Calculated properties

Calculations on Br₆K₅Tl (C2/m) with r2SCAN+rVV10 yield a bulk modulus K of 18 GPa.
With r2SCAN, we obtain for Al₃Ir₂Y (P6/mmm) a bulk modulus K of 155 GPa.
With r2SCAN, we obtain for Ga₃IrSc₃Si₂ (P6̄2m) a bulk modulus K of 119 GPa.
Calculations on BaV2O6 (P21/c) with r2SCAN yield a bulk modulus K of 72 GPa. In experiments on BaV2O6 (C222), the bulk modulus is 50 GPa (powder X-ray diffraction in a diamond anvil cell below 4 GPa).
With r2SCAN, we obtain for CuIn₄Y₅ (P4/mmm) a bulk modulus K of 64 GPa.
With r2SCAN, we obtain for Ga₂In₆O₈Pt (Fm3̄m) a bulk modulus K of 144 GPa.
With r2SCAN, we obtain for Ti2Fe3Sn (P63/mmc) a bulk modulus K of 124 GPa.
Calculations on Ag₄Ba₃Ge₄ (Immm) with r2SCAN yield a bulk modulus K of 52 GPa.